First-principles data

crystal  space group  system  theory  remark  result  experiment
MgSiO3 post-perovskite  Cmcm  +2.4% uniaxial strain along [100], other dimensions held  r2SCAN meta-GGA  doubtful  directionally averaged hole effective mass (harmonic mean) 1.583 mₑ  -
Hf2S  P63/mmc  under uniaxial strain of -1.6% in the [1-100] direction  r2SCAN meta-GGA  doubtful  D(E) averaged from about 0.2 eV below to about 0.2 eV above E_F 0.439 states/eV per atom  -
AgBr3Rb  I4/m  under uniaxial strain of +1% in the [100] direction  r2SCAN meta-GGA  -  D(E) averaged from about 0.2 eV below to about 0.2 eV above E_F 0.224 states/eV per atom  -
Ti4RuRh  P4/mmm  on the lattice of Zr4RuRh  DFT-LDA  -  D(E) averaged from about 0.2 eV below to about 0.2 eV above E_F 1.273 states/eV per atom  -
Na2PdO3  C2/m  -  RPA@r2SCAN  doubtful: it includes the strain energy of another functional's geometry  formation enthalpy -1.24 eV per atom  -
BiGe3ScTe6  R3m  at 4 gigapascals  rev-vdW-DF2  -  calculated band gap 0.00 eV  -
BeHg3S4  P-43m  -  r2SCAN meta-GGA  -  average electron effective mass 0.11 mₑ  -
Cd2InSc3  P4/mmm  (100) plane strained biaxially by +2.4%, remaining dimensions unchanged  r2SCAN meta-GGA  -  calculated band gap 0.00 eV  -
hexagonal La2O2S  P-3m1  under uniaxial strain of -1% in the [1-100] direction  DFT-LDA  -  volume per atom 18.9 Å³/atom  unstrained La2O2S (P-3m1): volume 19.70 Å³/atom (diffraction)
CdH6Sr2  I4/mmm  -  SCAN+rVV10  -  average electron effective mass 0.45 mₑ  -
PbHg5Se6  C2/m  -  GGA-PBEsol  -  isotropic shear modulus μ (Hill approximation) 21.60 GPa; aggregate Young's modulus Y (VRH) 58.33 GPa; VRH Poisson's ratio 0.350; polycrystalline P-wave velocity 3.084 km/s; transverse sound velocity v_t of the polycrystalline aggregate 1.481 km/s; θ_D from the mean sound velocity 172.7 K  -
Ca3Co2O6  R-3c  -  PBE+U  -  formation enthalpy -2.42 eV per atom  -
Cu2Mn  Cmcm  -  MACE-MPA-0 (machine-learned potential)  -  θ_D from the mean sound velocity 339.3 K  -
CoRhRu6Sc8  Cmmm  under uniaxial strain of +1.5% in the [010] direction  r2SCAN meta-GGA  -  volume per atom 16.3 Å³/atom  -
Hf3PtS7Se  P3m1  -  DSH  -  calculated band gap 1.24 eV  -
TiCo5  Cm  +1.5% biaxial strain in the (010) plane  DFT-LDA  -  total magnetic moment per atom 0.79 μB/atom  -
CaMnSb2  P4/nmm  -  HSEsol  -  largest on-site spin moment 4.287 Bohr magnetons  -
Ag3Pt  I4/mmm  -  PET-OMAD-S (machine-learned potential)  -  formation enthalpy 0.03 eV per atom  -
H4Si  I-43m  (111) plane strained biaxially by -0.8%  optPBE-vdW  -  volume per atom 13.9 Å³/atom  -
IrLiO6Sn2  R3  -  MACE-MPA-0 (machine-learned potential)  without LO-TO splitting  top zone-centre optical mode 578 cm^-1  -
ordered MoSSe0.5Te0.5  P3m1  (0001) plane strained biaxially by -3%  rev-vdW-DF2  without LO-TO splitting  top zone-centre optical mode 433 cm^-1  -
C6H4BrNO3  P21/c  at 1 GPa  rVV10  -  volume per atom 11.0 Å³/atom  C6H4BrNO3 (P21/c) at ambient pressure: volume 12.58 Å³/atom (293 K, diffraction)
CoNiSe3  Cmc21  -  PET-OMat-S (machine-learned potential)  -  isotropic shear modulus μ (Hill approximation) 37.59 GPa; aggregate Young's modulus Y (VRH) 98.19 GPa; VRH Poisson's ratio 0.306; polycrystalline P-wave velocity 4.400 km/s; transverse sound velocity v_t of the polycrystalline aggregate 2.326 km/s; θ_D from the mean sound velocity 301.4 K  -
Co2FeNiPd  P1  -  WC  -  total magnetic moment per atom 1.40 μB/atom  -